orthorhombic Sc$_2$Se$_2$Te (space group Immm), +0.5% biaxial strain in the (001) plane by r2SCAN0 -> calculated electronic band gap 2.38 eV
BaBiPS4 (space group C2/m) by DFT-r2SCAN -> average distance from the P site to its 3 nearest neighbors 2.014 Å
rhombohedral Hf$_2$N$_5$NbTi$_2$ (space group R$\bar{3}$m), -1.2% biaxial strain in the (0001) plane by DFT-r2SCAN -> lattice constant a 3.079 Å, cell length c 38.32 Å, theoretical density 9.750 g/cm^3, mean NN distance 2.173 Å, shortest N–X distance (X in the first shell) 2.123 Å, distance from N to its farthest first-shell neighbor 2.242 Å
hexagonal BiSeTeTl (space group P$\bar{6}$m2) by PET-OMat-S (machine-learned potential) -> C$_{44}$ 14.42 GPa, Poisson's ratio (Voigt–Reuss–Hill average) 0.309, polycrystalline longitudinal sound velocity 2.550 km/s, transverse acoustic velocity v$_T$ in polycrystalline form 1.340 km/s, θ$_D$^el 138.2 K
GaB2P2Sb (space group P3m1) by PET-OMAD-S (machine-learned potential) -> ΔH$_f$ 0.02 eV per atom
hexagonal BRu (space group P$\bar{6}$m2) by DFT-PBEsol -> mean density of states in a window of roughly ±0.2 eV centred on E$_F$ 0.271 states/eV per atom, mean magnitude of the group velocity on the Fermi surface 6.691 10⁵ m/s
rhombohedral Cl$_6$MgNa$_2$Sn (space group R3) by DFT-HSE06 -> calculated electronic band gap 4.55 eV
trigonal LaMnO$_6$Sb (space group P312), +2% biaxial strain in the (0001) plane by PET-OMat-S (machine-learned potential) -> E$_{strain}$ 8.609 meV atom⁻¹, average in-plane stress (tensile positive) 4.986 GPa
orthorhombic MoNb$_2$S$_{16}$V$_4$W (space group Amm2) by rVV10 -> ΔH$_f$ -1.01 eV per atom
PtAgF6 (space group R-3) by DFT (LDA) -> mean density of states in a window of roughly ±0.2 eV centred on E$_F$ 0.958 states/eV per atom
LaIrSbO6 (space group P-31m) by MS1 (remark: doubtful: it includes the strain energy of another functional's geometry) -> energy difference ΔE with respect to the P312 ordered configuration 30.16 meV atom⁻¹
tetragonal CdIn$_5$La (space group P4/mmm) by DFT-HSE06 (remark: without LO-TO splitting) -> maximum zone-center phonon frequency (no LO-TO splitting) 152 cm^-1
hexagonal BiIn (space group P$\bar{6}$m2) by DFT-r2SCAN (remark: doubtful: the k-mesh, or the interpolation on it, may be too coarse) -> cell length c 5.962 Å
tetragonal AlLaOSe$_2$ (space group P4/nmm) by DFT-HSE06 -> calculated smallest direct gap 2.240 eV
Sr2Nb2O7 (space group Cmc21), -0.8% uniaxial strain along [001] by DFT-PBEsol -> volume per atom 13.7 Å³/atom [experiment: unstrained Sr2Nb2O7 (Cmc21): volume 13.58 Å³/atom (diffraction)]
hexagonal CaPtSe$_3$ (space group P6$_3$/mmc) by DFT-PBEsol -> mean density of states in a window of roughly ±0.2 eV centred on E$_F$ 0.350 states/eV per atom
MnC18N5H16O4 (space group P-1, #2), uniaxial strain ∥ [001]: +1.5% by r2SCAN+SOC -> magnetic moment 0.09 μ_B/atom
monoclinic AsBa$_2$Bi$_2$Ca$_2$PZn$_2$ (space group Cm), on the lattice of Ba2Ca2Cd2AsPBi2 by DFT-r2SCAN -> mean NN distance 2.911 Å
monoclinic C$_4$Ge$_2$Si$_3$Sn$_3$ (space group Cm), -1.6% biaxial strain in the (001) plane by DFT-r2SCAN -> lattice constant a 6.090 Å, b 10.53 Å, cell length c 6.336 Å, theoretical density 5.442 g/cm^3, mean NN distance 2.044 Å, shortest C–X distance (X in the first shell) 1.819 Å
cubic BaGe$_2$O$_6$Pb (space group Fm$\bar{3}$m), on the lattice of SrPbGe2O6 by MN15-L -> calculated smallest direct gap 1.271 eV
orthorhombic Co$_3$NP (space group Cmcm) by DFT-r2SCAN (remark: without LO-TO splitting) -> maximum zone-center phonon frequency (no LO-TO splitting) 850 cm^-1
trigonal BaIn$_4$O$_8$Sr (space group P$\bar{3}$1m) by SG4 -> volume per atom 17.6 Å³/atom
rock-salt CoO by DFT-PBEsol (remark: not the ground state; doubtful) -> magnetic moment 1.33 μ_B/atom
tetragonal Be$_2$Cd$_3$SSe$_4$ (space group I$\bar{4}$m2) by PET-MAD-S 1.6 (machine-learned potential) -> polycrystalline shear modulus in the Voigt-Reuss-Hill approximation 23.88 GPa, polycrystalline Young's modulus (Hill) 63.22 GPa, C$_{11}$ 94.74 GPa, C$_{12}$ 30.33 GPa, C$_{13}$ 49.10 GPa, C$_{33}$ 94.29 GPa
Zr2CoNiSi2 (space group C2/m), +0.75% uniaxial strain along [100] by DFT-r2SCAN -> mean density of states in a window of roughly ±0.2 eV centred on E$_F$ 0.543 states/eV per atom, E$_{strain}$ 0.764 meV atom⁻¹, uniaxial stress (tension positive) 2.122 GPa
MgHf3Ir2NiIn2 (space group Amm2) by DFT-PBEsol -> volume per atom 17.6 Å³/atom
alpha-CF$_4$, at 4 GPa by HSE06+D3 -> distance from F to its farthest first-shell neighbor 1.322 Å, volume strain ε$_V$ -20.63 %
cubic H$_3$Ni (space group Pm$\bar{3}$m) by PBEsol+DMFT -> calculated electronic band gap 0.00 eV
tetragonal Ag$_3$In (space group I4/mmm), +1.6% uniaxial strain along [001] by BLYP -> mean density of states in a window of roughly ±0.2 eV centred on E$_F$ 0.311 states/eV per atom, mean magnitude of the group velocity on the Fermi surface 11.66 10⁵ m/s, E$_{strain}$ 0.354 meV atom⁻¹, uniaxial stress (tension positive) 0.269 GPa
Li3YAs2 (space group P-3m1) by DFT-HSE06 -> bulk modulus 59 GPa
InGa3Al4N2Sb6 (space group Cm) by DFT-PBEsol -> volume per atom 26.0 Å³/atom
hexagonal Al$_3$Ir$_2$RuSc$_3$ (space group P$\bar{6}$2m), -3.6% uniaxial strain along [0001], other dimensions held by BLYP -> mean density of states in a window of roughly ±0.2 eV centred on E$_F$ 0.779 states/eV per atom